DFT results

Calculations on HfSnO4 (Cmmm) (+0.8% biaxial strain in the (010) plane) with GGA-PBEsol yield a volume of 12.5 Å³ per atom. Calculations on SnSi₅Ge₆ (No. 6) (-0.8% uniaxial strain along [100]) with PET-OMAD-S (machine-learned potential) yield a volume of 22.2 Å³ per atom. Calculations on RuRhAl₂ (No. 6) with GGA-PBE yield a volume of 13.5 Å³ per atom. With GGA-PBE, we obtain for LaSb₂As₃ (No. 187) a volume of 26.9 Å³ per atom. Calculations on Mo₂Ru₂CP₃ (No. 156) (+1.5% biaxial strain in the (0001) plane) with PET-MAD-S 1.6 (machine-learned potential) yield a volume of 13.3 Å³ per atom. Calculations on Zr₄Co₂In₅ (No. 10) (+3% biaxial strain in the (001) plane) with GGA-PBE yield a volume of 21.5 Å³ per atom. Calculations on Rh3Pb2S2 (R-3m) (-2% biaxial strain in the (0001) plane) with LDA yield a volume of 17.9 Å³ per atom. Calculations on MoRu₂Co (No. 123) with MACE-MPA-0 (machine-learned potential) yield a volume of 13.5 Å³ per atom. Calculations on Ti₂SiGe (No. 51) (+3% biaxial strain in the (100) plane) with LDA yield a volume of 17.0 Å³ per atom. With PET-MAD-S 1.6 (machine-learned potential), we obtain for Ga₃Te₂S (No. 164) (P-3m1 order with 33% unlike pairs) a volume of 22.7 Å³ per atom. Calculations on NbWS₃Se (No. 156) (-1.2% biaxial strain in the (0001) plane) with PBE+D3(BJ) yield a volume of 18.2 Å³ per atom. Calculations on rock-salt vanadium monohydride (No. 225) with GGA-PBEsol yield a volume of 7.4 Å³ per atom. With GGA-PBE, we obtain for Mg2Cd2HgSe5 (P3m1) a volume of 28.9 Å³ per atom. With GGA-PBEsol, we obtain for Na₂MgPb (No. 194) a volume of 28.3 Å³ per atom. Experimentally, Na2MgPb (P63/mmc) has a volume of 28.75 Å³/atom (293 K, diffraction). Calculations on 19H-SiC (P3m1) with SevenNet-0 (machine-learned potential) yield a volume of 10.5 Å³ per atom. In the lab, it shows a volume of 10.34 Å³/atom (diffraction). With GGA-PBEsol, we obtain for InAlAsP (No. 25) (-2% biaxial strain in the (001) plane) a volume of 23.5 Å³ per atom. Calculations on CsAgO (No. 139) with GGA-PBEsol yield a volume of 26.3 Å³ per atom. Experiment gives it a volume of 26.96 Å³/atom (diffraction). With SevenNet-l3i5 (machine-learned potential), we obtain for YLuAl₂O₆ (No. 14) a volume of 12.2 Å³ per atom. Calculations on In₃GaN₄ (No. 8) with PET-MAD-S 1.6 (machine-learned potential) yield a volume of 14.5 Å³ per atom. Calculations on Ta₅Ge₃ (No. 140) with PET-OMAD-S (machine-learned potential) yield a volume of 16.2 Å³ per atom. With GGA-PBEsol, we obtain for FeB-type TiSi (Pnma) (+0.8% biaxial strain in the (010) plane) a volume of 14.7 Å³ per atom. With PET-OMat-S+D3(BJ) (machine-learned potential), we obtain for bismuthinite (Bi2S3) (Pnma) (-2.4% biaxial strain in the (001) plane) a volume of 23.5 Å³ per atom. As measured, unstrained Bi2S3 (Pnma) has a volume of 25.11 Å³/atom (diffraction). With MACE-MPA-0 (machine-learned potential), we obtain for Sr₂HfNbO₆ (No. 123) a volume of 13.9 Å³ per atom. With PET-MAD-S 1.6 (machine-learned potential), we obtain for InGaNAs (P3m1) (+1.6% biaxial strain in the (0001) plane) a volume of 19.4 Å³ per atom.